Computed values

AgBi2 in #11 was studied in DFT-PBEsol, where its mean distance between the Bi site and its first-shell neighbors equals 3.117 angstrom.

Within PET-MAD-S 1.6+D3(BJ) (machine-learned potential), ordered Sc0.6In0.2Al0.2N in #107 (+3% biaxial strain in the (110) plane) is found to have an energy difference ΔE with respect to the unstrained lattice of 22.61 meV per atom and an average in-plane stress (tensile positive) of 10.20 GPa.

Within PBE+D3(BJ), GeSSe in #156 is found to have a formation energy from the elements of -0.2 eV atom⁻¹.

Within DFT-PBE, zinc-blende GaSb in #216 (+1.6% uniaxial strain along [001]) is found to have an energy difference ΔE with respect to the unstrained lattice of 1.284 meV per atom and a stress along the uniaxial loading direction (positive for tension) of 0.880 GPa.

Within DFT-PBE, Mg3Y16Ni4Al in R3m is found to have a magnetic moment of 0.0 μB per atom.

Within DFT-PBEsol, ordered Al0.5In0.5N in #8 (-0.75% biaxial strain in the (001) plane) is found to have a hole effective mass (harmonic mean over directions) of 0.390 m_e, an energy difference ΔE with respect to the unstrained lattice of 1.254 meV per atom and an average in-plane stress (tensile positive) of -2.123 GPa.

Within PET-OMat-S (machine-learned potential), Sn3Se2Te in #164 is found to have a K_0 of 44 GPa.

ZrTa6C7 in #166 was studied in PET-OMat-S (machine-learned potential), where its formation energy from the elements equals -0.7 eV atom⁻¹.

Within revPBE, HgBiO2 in P4mm (at 8 GPa) is found to have a density of states within about 0.2 eV of the Fermi energy of 0.890 states/eV per atom and a mean Fermi speed of 1.890 10⁵ m/s.

CrPtS4 in #10 was studied in rev-vdW-DF2, where its magnetic moment equals 0.4 μB per atom.

ScInN2 in R-3m (+1.5% uniaxial strain along [0001]) was studied in DFT-r2SCAN, where its hole effective mass (harmonic mean over directions) equals 0.432 m_e, its energy difference ΔE with respect to the unstrained lattice equals 2.870 meV per atom and its stress along the uniaxial loading direction (positive for tension) equals 5.128 GPa.

fluorite-type LuH2 in Fm-3m was studied in DFT-PBEsol, where its cell volume per atom equals 10 Å^3/atom. Measurements on it find a volume of 10.62 Å³/atom (diffraction).

ordered In0.5Ga0.5S in #187 (+1% biaxial strain in the (0001) plane) was studied in PBE+D3(BJ), where its strain perpendicular to the (0001) plane equals -0.615 %.

Within RPBE, ZnSiS3 in #161 is found to have a theoretical energy gap of 0.4 eV.

Within DFT (LDA), Mg2TiSiO6 in #146 (-0.8% biaxial strain in the (10-10) plane) is found to have a theoretical direct band gap of 3.456 eV.

PbSrTi2O6 in #38 was studied in DFT-HSE06, where its theoretical energy gap equals 3.5 eV. As measured, Pb0.5Sr0.5TiO3 (alloy) has an optical gap of 3.55 eV (film).